DFT results

r²SCAN+rVV10 predicts that the (21-31) surface of Ga7Te10 [R32] (remark: perhaps lowered by a distortion) has a surface energy of 0.5 J/m2. DFT-r2SCAN predicts that the (103) surface of V2Ru3Be [P4/mmm] has a surface energy of 2.9 J/m2. r²SCAN, from the Fermi surface predicts that HfIrZn [Pnma] has a directionally averaged Drude plasma energy of 3.72 eV. r²SCAN, against HSE06's band edges gives a Co-for-Si substitution (Co$_{\mathrm{Si}}$) in tetragonal MgBeSi$_{2}$P$_{4}$ [I$\bar{4}$] a donor ionisation energy (E$_{C}$ − E$_{D}$) of 1.49 eV, an acceptor ionization energy of 1.38 eV, a deepest defect level measured from the nearest band edge of 0.60 eV, a peak emission energy E$_{em}$ of the defect of 1.21 eV and a classical capture barrier of 2.18 eV. DFT-HSE06 gives CrV15Si8O56 [P1] a computed band gap E$_{g}$ of 2.4 eV. DFT-r2SCAN predicts that orthorhombic ZrPtGa intermetallic [Pnma] has a shear modulus of 60 GPa and an elastic modulus (E) of 162 GPa. r²SCAN0 predicts that Ba24Sr11YbO36 [Pmmm] (no spin) has a computed band gap E$_{g}$ of 1.6 eV. r²SCAN, from the Fermi surface predicts that tetragonal RuBe$_{2}$Zn intermetallic [P4/mmm] has a directionally averaged Drude plasma energy of 6.40 eV. DFT-r2SCAN gives the (201) surface of orthorhombic TmPt$_{2}$Si (thulium platinum silicide) [Pnma] a surface energy of 1.5 J/m2. r²SCAN+rVV10 predicts that CsGaS$_{2}$-mC16 has a total magnetic moment per atom of 0.0 Bohr magnetons per atom. DFT-r2SCAN predicts that orthorhombic Y$_{3}$As$_{2}$S [Immm] has an E$_{f}$ of -2.0 eV per atom. Measurements on Sr2Si5N8 (Pmn21) find an optical gap of 4.4 eV (approximate, reflection spectrum) and an optical gap of 4.68 eV (at an unstated temperature, by diffuse reflection, on a powder). DFT-HSE06 predicts that Sr2Si5N8 [Pmn21] has a computed E$_{g}$^dir of 4.52 eV and a computed band-gap energy (incl. SOC) of 4.47 eV. DFT-r2SCAN predicts that the (20-23) surface of ScCuSn [P63mc] has a surface energy of 1.5 J/m2. DFT-r2SCAN gives cubic Sc$_{2}$Pd$_{21}$P$_{6}$ (scandium palladium phosphide) [Fm$\bar{3}$m] a computed band gap E$_{g}$ of 0.0 eV. DFT-r2SCAN gives a triclinic BaSi$_{7}$P$_{10}$(01$\bar{1}$) slab [P1] a surface energy of 0.8 J/m2. DFT-HSE06 gives Pr17Dy6LuO36 [P1] (remark: 4f levels left out) a computed band gap E$_{g}$ of 5.4 eV. r²SCAN+rVV10 predicts that a neutral vacancy on the Te sublattice (V$_{\mathrm{Te}}$) in tetragonal ordered AgIn$_{0.5}$Ga$_{0.5}$Te$_{2}$ [I$\bar{4}$] has a vacancy-induced Δμ$_{tot}$ of 0.00 μ_B. In experiments on Tl2WO4 (phase not stated), the formation enthalpy is -1159 kJ/mol (298 K). DFT-HSE06 predicts that Tl2WO4 [P-3m1] has an E$_{f}$ of -1.6 eV per atom. DFT-r2SCAN predicts that tetragonal BaLa$_{2}$CoO$_{5}$ (barium lanthanum cobalt oxide) [P4/mbm] has an E$_{f}$ of -2.9 eV per atom. DFT-r2SCAN predicts that monoclinic La$_{2}$C$_{2}$Te [C2/c] has a shear modulus of 28 GPa and an elastic modulus (E) of 73 GPa. DFT-r2SCAN predicts that hexagonal ScNbN$_{2}$ (scandium niobium nitride) [P6$_{3}$/mmc] has an E$_{f}$ of -1.9 eV per atom. DFT-r2SCAN predicts that a neutral vacancy on the N sublattice (V$_{\mathrm{N}}$) in orthorhombic Y$_{3}$ZnN (yttrium zinc nitride) [Pnma] has a vacancy-induced Δμ$_{tot}$ of 0.00 μ_B. r²SCAN+rVV10 predicts that a tetragonal In$_{2}$SbS(210) slab [P4/mmm] has a surface energy of 0.5 J/m2. r²SCAN+U gives MnVO4 [Cmcm] a V/N of 12 A^3/atom. DFT-HSE06 predicts that triclinic Lu$_{17}$Al$_{6}$ZrO$_{36}$ (lutetium aluminum zirconium oxide) [P1] has a computed band gap E$_{g}$ of 1.3 eV. In experiments on Ni0.8Co0.2 (alloy, fcc, Fm-3m), the saturation magnetisation is 0.91 T. DFT-r2SCAN predicts that CoNi4 [R-3m] has a largest atomic magnetic moment of 1.99 μ_B, a spontaneous magnetization of 1.06 T, a magnitude of the spin polarisation P at the Fermi energy of 76 % and an energy advantage of parallel spin alignment over the best alternative arrangement of 22 meV per magnetic atom. DFT-HSE06 predicts that monoclinic Ba$_{7}$Fe$_{7}$F$_{34}$ (barium iron fluoride) [C2/m] has a computed E$_{g}$^dir of 0.70 eV and a computed band-gap energy (incl. SOC) of 0.70 eV. HSE06 with spin-orbit coupling where it matters, at 300 K predicts that orthorhombic Bi$_{3}$AlO$_{6}$ (bismuth aluminum oxide) [Cmc2$_{1}$] has a density of states effective mass for electrons m$_{de}$ with the HSE06 hybrid functional of 2.71 m_e. G0W0 with spin-orbit coupling predicts that tetragonal In$_{2}$Se$_{2}$S [I4$_{1}$md] has a computed band gap E$_{g}$ of 2.8 eV. DFT-r2SCAN predicts that La8TiIr24Al15 [Cmm2] has an E$_{f}$ of -0.9 eV per atom. DFT-r2SCAN gives the (102) surface of tetragonal AgZn$_{2}$AlSe$_{4}$ (silver zinc aluminum selenide) [I$\bar{4}$2m] an ionization potential (IP) of 5.9 eV. HSE06+D3 predicts that tetragonal AgIn$_{3}$As$_{2}$Te$_{2}$ [P$\bar{4}$m2] has a computed band gap E$_{g}$ of 0.6 eV.